DFT results

[DFT-r2SCAN] KInSi (space group P-6m2): volume = 31.5 A^3/atom
[DFT-r2SCAN] ScCoIr2B2 (space group Cccm): volume = 12.0 A^3/atom
[DFT-HSE06] MgLaNi2Zn2 (space group P-3m1): ΔHf = -0.29 eV per atom
[DFT-r2SCAN] WPdCu (space group Cmcm): mean density of states in a window of roughly ±0.2 eV centred on EF = 0.595 states/eV per atom
[DFT-r2SCAN] Mg5S3Te2 (space group I-4m2) (remark: without LO-TO splitting): highest-frequency Γ mode without LO–TO splitting = 357 cm-1
[DFT-r2SCAN] InAl5 (space group Pmmm), using the AgAl5 cell parameters: calculated band gap Eg = 0.00 eV
[DFT-HSE06] PtNi2Ga (space group I-4m2): mean density of states in a window of roughly ±0.2 eV centred on EF = 0.298 states/eV per atom, spin polarization ratio near the Fermi energy = -6.00 %, maximum site-projected spin moment = 1.060 Bohr magnetons
[r2SCAN+D3(BJ)-ATM] Li2YScSe2S2 (space group P2/m): average ε∞ = 6.216, polarization-averaged long-wavelength refractive index = 2.493
[DFT-HSE06] AlGa3P4 (space group P3m1), under +5.4% shear between [0001] and [1-100]: calculated direct gap Eg,dir = 2.196 eV, elastic strain energy = 8.279 meV per atom, shearing stress = 2.395 GPa
[DFT-HSE06] CaCdMgSi2 (space group I-4m2): volume = 21.4 A^3/atom
[DFT-r2SCAN] MnFePtGa (space group F-43m) (remark: doubtful; without LO-TO splitting): highest-frequency Γ mode without LO–TO splitting = 236 cm-1
[DFT-r2SCAN] Cd3SeTe2 (space group P-4m2): lowest zone-center optical phonon frequency (negative if imaginary) = 26.99 cm-1, mean phonon thermal conductivity κph at a temperature of 300 K = 4.121 W m-1 K-1, κph(300 K) perpendicular to the c axis = 4.333 W m-1 K-1, lattice thermal conductivity parallel to c (300 K) = 3.696 W m-1 K-1, κl,avg (300 K, no isotope scattering) = 4.175 W m-1 K-1
[HISS] CdMg3S2Te2 (space group Pm), +1.5% (001) biaxial strain: calculated direct gap Eg,dir = 2.264 eV
[DFT-PBEsol] BaCaAsF (space group P4/nmm): calculated direct gap Eg,dir = 1.666 eV
[DFT-r2SCAN] MnCo4Cd2In (space group Pmmm) (remark: doubtful): volume = 14.6 A^3/atom
[DFT-r2SCAN] Ba2Rh (space group P-3m1), using the Ba2Au cell parameters: electrical resistivity at 300 K = 74.9 micro-ohm cm
[r2SCAN+D4] MgCd3S2TeSe (space group Cm): hole effective mass mh* harmonically averaged over directions = 0.390 m₀, maximum zone-centre vibrational frequency of the computational cell = 327.7 cm-1
[DFT-PBEsol] Ni3Cu (space group I4/mmm): mean density of states in a window of roughly ±0.2 eV centred on EF = 1.237 states/eV per atom, average band velocity magnitude at EF = 2.152 10⁵ m/s, spin polarization ratio near the Fermi energy = -67.55 %, maximum site-projected spin moment = 0.545 Bohr magnetons
[DFT-HSE06] AgGa2AsS2 (space group I-4m2), under 1 GPa pressure: volume = 22.0 A^3/atom
[EAM (force field)] Zr8Co2CuNi (space group P422) (remark: without LO-TO splitting): highest-frequency Γ mode without LO–TO splitting = 265 cm-1
[DFT-HSE06] CuBS2 (space group I-42d), -1% uniaxial deformation along [110]: calculated direct gap Eg,dir = 2.829 eV [observed: CuBS2 (I-42d): optical gap 3.61 eV (at an unstated temperature, by diffuse reflectance, on a powder)]
[DFT (LDA)] Na2BaSnCl6 (space group R3): calculated band gap Eg = 3.47 eV
[DFT-PBEsol] Mo6Ge2P (space group P-62m), using the V6Ge2P cell parameters: mean density of states in a window of roughly ±0.2 eV centred on EF = 0.627 states/eV per atom
[DFT (LDA)] LaPd2Al3 (space group P6/mmm): ΔHf = -0.86 eV per atom